{"formula": "NaAu₃TiTe₄", "sg": "#215", "xc": "r2SCAN meta-GGA", "harmonic mean of the directional hole effective masses [m₀]": 0.309}
{"formula": "CsZnAs", "sg": "P63/mmc", "xc": "DFT (PBEsol)", "harmonic mean of the directional hole effective masses [m₀]": 0.082, "shear modulus (VRH average) [GPa]": 22.57, "Young's modulus (Voigt–Reuss–Hill average) [GPa]": 55.40, "elastic tensor component C11 [GPa]": 87.08, "elastic tensor component C12 [GPa]": 27.20}
{"formula": "CdZn₂S₃", "sg": "#156", "xc": "GLLB-SC", "harmonic mean of the directional hole effective masses [m₀]": 0.487}
{"formula": "ZnP₂", "sg": "#98", "xc": "r2SCAN meta-GGA", "harmonic mean of the directional hole effective masses [m₀]": 0.265, "experiment": "ZnP2 (P21/c): hole mass 4.27 m_e (along a, exciton reflectivity and transmission spectra)"}
{"formula": "Pb₃Mg₂S₃Se₂", "sg": "#160", "xc": "OFR2", "harmonic mean of the directional hole effective masses [m₀]": 0.251}
{"formula": "Ba₂CaPbTe₄", "sg": "#10", "xc": "MVS", "harmonic mean of the directional hole effective masses [m₀]": 0.804}
{"formula": "In₂SnSe₅", "sg": "#1", "xc": "mBJ", "harmonic mean of the directional hole effective masses [m₀]": 0.802}
{"formula": "ordered Na₀.₅Li₀.₅CaAs₀.₅P₀.₅", "sg": "#6", "case": "2 + 2 superlattice", "xc": "DFT (PBEsol)", "remark": "doubtful", "harmonic mean of the directional hole effective masses [m₀]": 2.392}